First-principles data

[GGA-PBEsol] NbAs (I4_1md, No. 109), +3.6% strain applied along the [001] axis: cell length a = 3.405 Å, unit-cell edge length c = 12.01 Å, ρ = 8.008 g/cm^3, average nearest-neighbor distance = 2.610 Å, d_min(As–first shell) = 2.610 Å, largest As–ligand distance in the first coordination shell = 2.622 Å; vs experimental value: unstrained NbAs (NbAs type, I41md): a = 3.452, c = 11.68 Å; unstrained NbAs (tetragonal, I41md): density = 7.93 g/cm³
[GGA-PBE] Ga2In4YLu (Pmm2, No. 25), (001)-plane biaxial strain: +1%: near-Fermi-level density of states (DOS, window half-width ≈ 0.2 eV) = 0.407 states/eV per atom
[GGA-PBE] MoTaS2Se2, free-standing 2D crystal: workfunction = 5.1 eV
[GGA-PBEsol] FePd (Pm-3m, No. 221) (remark: not the ground state): near-Fermi-level density of states (DOS, window half-width ≈ 0.2 eV) = 1.466 states/eV per atom, avg. Fermi velocity vF = 2.766 10⁵ m/s, DOS spin polarization near EF = -83.61 %, elastic stiffness coefficient c11 = 124.9 GPa, elastic stiffness coefficient c12 = 212.4 GPa, elastic stiffness coefficient c44 = 85.02 GPa
[AM05] SnTl2GeCl6 (Pm, No. 6): enthalpy of formation = -1.1 eV atom⁻¹
[GGA-PBEsol] In2CuO4 (Fd-3m, No. 227): net spin moment = 0.1 μB/atom
[GGA-PBEsol] NiPtMn (P3m1, No. 156) (remark: not the ground state): net spin moment = 1.4 μB/atom
[r²SCAN] InAg4 (P-6m2, No. 187), (0001)-plane biaxial strain: +1.2% (remark: doubtful): near-Fermi-level density of states (DOS, window half-width ≈ 0.2 eV) = 0.240 states/eV per atom
[GGA-PBEsol] TiFe2PbO6 (R3, No. 146), (0001)-plane biaxial strain: +1%: largest local magnetic moment (spin contribution) = 3.647 Bohr magnetons, E_strain = 1.750 meV atom⁻¹, avg. in-plane stress (+ = tension) = 2.856 GPa
[GGA-PBEsol] cubic perovskite TiMgO3: enthalpy of formation = -2.6 eV atom⁻¹; vs experimental value: TiMgO3 (R-3): formation enthalpy = -1570 kJ/mol (298 K, Kubaschewski's thermochemical tables)
[GGA-PBEsol] RuLiP (P-62m, No. 189): K0 = 156 GPa
[LDA] TiAs (Fm-3m), -4.5% biaxial strain in the (001) plane, other dimensions held: computed Eg = 0.0 eV; vs experimental value: unstrained TiAs (P63/mmc): band gap = 0 eV (metallic, no gap)
[GGA-PBEsol] Bi4AsO4I (C2/m, No. 12): computed Eg = 0.0 eV
[GGA-PBE] CuCo (R-3m, No. 166), +1.5% strain applied along the [11-20] axis: unit-cell edge length c = 12.69 Å, ρ = 8.839 g/cm^3, average nearest-neighbor distance = 2.493 Å, d_min(Co–first shell) = 2.493 Å, largest Co–ligand distance in the first coordination shell = 2.566 Å, ⟨ε⊥⟩ = -0.457 %
[GGA-PBEsol] Al2AsSb (R3m, No. 160), -1.5% strain applied along the [0001] axis: cell length a = 4.203 Å, unit-cell edge length c = 20.26 Å, ρ = 4.028 g/cm^3, average nearest-neighbor distance = 2.509 Å, d_min(As–first shell) = 2.449 Å, largest As–ligand distance in the first coordination shell = 2.526 Å
[GGA-PBE] Ti3GeO8 (Cmmm), +1.2% biaxial strain in the (010) plane: largest Ge–ligand distance in the first coordination shell = 1.992 Å, (010) out-of-plane strain = -0.397 %
[PBE0@PBE] AlBP2 (Pm, No. 6), +1% [001] uniaxial strain, lateral dimensions fixed: computed Eg = 2.0 eV
[PET-OMat-S (machine-learned potential)] CuPd5P2As2 (Fmm2), +1.2% biaxial strain in the (010) plane: volume = 18 Å^3/atom
[PET-OMAD-S (machine-learned potential)] TiTaC2 (R-3m, No. 166), -2.4% strain applied along the [1-100] axis: volume = 10 Å^3/atom
[GGA-PBEsol] 2H-GaAs: K0 = 70 GPa; vs experimental value: GaAs (F-43m): bulk modulus = 74.66 GPa (298 K, isothermal)
[PBE0] SrPbTi2O6 (Pmm2): computed Eg (direct) = 4.256 eV
[PBE+D3(BJ)] β-GaS (P6_3/mmc, No. 194), (0001)-plane biaxial strain: +1.5%: lowest optical phonon frequency at Γ (imaginary shown as negative) = 24.10 cm⁻¹
[vdW-DF-cx] MgSrGe (F-43m, No. 216): hole conductivity effective mass (directional harmonic mean) = 1.837 m_e, Hill-averaged shear modulus GH = 18.11 GPa, Young's modulus (Voigt–Reuss–Hill average) = 46.53 GPa, elastic stiffness coefficient c11 = 82.93 GPa, elastic stiffness coefficient c12 = 12.53 GPa
[revPBE+D3] cuprite Cu2O, +2.4% (111) biaxial strain, out-of-plane dimension fixed: E_strain = 8.478 meV atom⁻¹, avg. in-plane stress (+ = tension) = 3.953 GPa